* Ge2P2Te, two-dimensional structure, ε_biax = -1.2% in plane: PBEsol average nearest-neighbour interatomic distance 2.411 angstrom, separation of the outermost nuclei along the surface normal 7.708 angstrom, minimum distance from Te to its nearest neighbors 2.774 angstrom, longest Te–neighbour distance in the first coordination sphere 2.774 angstrom
* half-Heusler CoTiSb, uniaxially strained by -1.2% along [110]: PBEsol strain energy 1.494 meV atom⁻¹, stress along the uniaxial loading direction (positive for tension) -2.441 GPa
* hexagonal CdTe: PBE Voigt–Reuss–Hill shear modulus 12.99 GPa, Young's modulus (Voigt–Reuss–Hill average) 34.69 GPa, c11 53.37 GPa, c12 28.33 GPa, c13 22.38 GPa; vs experimental value: CdTe (F-43m): shear modulus = 14.2 GPa, Young's modulus = 38.1 GPa (literature aggregate value)
* cubic CdKF3: PBE theoretical density 3.875 g/cm^3, average nearest-neighbour interatomic distance 2.420 angstrom, unit cell dimension a 4.470 angstrom, average K-site bond length (12 nearest neighbors) 3.161 angstrom
* HfSnS2Se2, sheet, +3% biaxial strain in its plane: PBE average nearest-neighbour interatomic distance 2.570 angstrom, separation of the outermost nuclei along the surface normal 3.133 angstrom, minimum distance from S to its nearest neighbors 2.462 angstrom, longest S–neighbour distance in the first coordination sphere 3.305 angstrom
* Sc5InN6 [P-6m2]: PBEsol lowest optical phonon frequency at Γ (imaginary shown as negative) 106.6 cm^-1
* NbGaPb2O6 [P4/mmm], same cell size and shape as Pb2InNbO6: PBEsol calculated E_gap 1.47 eV
* SnLi8O6 [R-3], (10-10) plane strained biaxially by +1%: rigid-ion Morse (force field) strain energy 1.077 meV atom⁻¹, ⟨σ∥⟩ (tension positive) 1.952 GPa
* AlGaIn2S6 [P-6m2]: MACE-MPA-0 (machine-learned potential) volume per atom 21.2 Å³/atom
* GaS, sheet, +2.4% biaxial strain in its plane: PBE electron affinity (EA) 4.36 eV
* BAlP2 [P3m1]: PBEsol (remark: doubtful: the gap is so narrow that the bands may be inverted) hole effective mass (harmonic mean over directions) 0.410 m₀
* MoW2TaS8 [P3m1]: PBE+D3(BJ) E_f -1.02 eV/atom
* Be2Ge [Fm-3m], +2.25% biaxial strain in the (110) plane, other dimensions held: MACE-MPA-0 (machine-learned potential) lowest optical phonon frequency at Γ (imaginary shown as negative) 249.1 cm^-1
* V2STe3 [P-3m1], same cell size and shape as Mo2STe3: PBEsol magnetization M 0.24 μB per atom
* GeHf3O8 [P2/m]: PBEsol+U calculated minimum vertical band gap 2.477 eV
* Fe3In [Pm-3m], on the lattice of Pt3In: rSCAN DOS within ~0.2 eV of EF 0.839 states/eV per atom, average band velocity magnitude at EF 3.198 10⁵ m/s, degree of spin polarisation around EF -61.43 %, maximum site-projected spin moment 2.956 μ_B
* h-BN, (0001) plane strained biaxially by +3%: r²SCAN+rVV10 unit cell dimension a 2.576 angstrom, c 6.573 angstrom, theoretical density 2.181 g/cm^3, average nearest-neighbour interatomic distance 1.487 angstrom, minimum distance from N to its nearest neighbors 1.487 angstrom, longest N–neighbour distance in the first coordination sphere 1.487 angstrom; vs experimental value: unstrained BN (graphite-like, P63/mmc): density = 2.25 g/cm³ (crystal specific gravity); unstrained BN (hexagonal, P63/mmc): a = 2.502, c = 6.617 Å
* AlIn2N3 [P3m1], (0001) plane strained biaxially by -2%: PBE strain energy 10.64 meV atom⁻¹, ⟨σ∥⟩ (tension positive) -5.835 GPa
* TaBiPb2O6 [Pmm2]: rev-vdW-DF2 electron effective mass 0.54 m₀
* MoReTe4 [Pm]: rVV10 E_f -0.03 eV/atom
* InMgGe [F-43m]: LDA calculated E_gap 0.00 eV
* Sn2CuAu [Pmma]: PBE DOS within ~0.2 eV of EF 0.350 states/eV per atom
* SbNbC2 [R3m]: PBE+D3(BJ) electron effective mass 0.40 m₀
* AlAg2Zn2As [P4mm]: PBEsol DOS within ~0.2 eV of EF 0.260 states/eV per atom
* Zn2Cd2S3Se [Pmm2]: LDA volume per atom 22.0 Å³/atom
* MoCr3O12 [P4mm]: PET-OMat-S (machine-learned potential) (remark: without LO-TO splitting) highest-frequency Γ mode without LO–TO splitting 1034 cm^-1
* ScLiAg2Cl6 [Fm-3m], pressurized to 6 GPa: PBE hole effective mass (harmonic mean over directions) 1.212 m₀
* rutile-type NiF2: PBE+U volume per atom 11.8 Å³/atom; vs experimental value: volume = 11.12 Å³/atom (diffraction)
* ScAg2Mg [Fm-3m], -3.6% biaxial strain in the (110) plane: PET-OMAD-S (machine-learned potential) strain energy 24.40 meV atom⁻¹, ⟨σ∥⟩ (tension positive) -6.492 GPa
* TiInO3 [R3c]: WC (remark: doubtful: it includes the strain energy of another functional's geometry) E_f -2.21 eV/atom
* Y2ScGaN4 [R-3m], -4.5% uniaxial strain along [1-100]: SevenNet-0+D3(BJ) (machine-learned potential) strain energy 15.58 meV atom⁻¹, stress along the uniaxial loading direction (positive for tension) -9.068 GPa
* hexagonal InN: PBE+D3(BJ) lowest optical phonon frequency at Γ (imaginary shown as negative) 77.90 cm^-1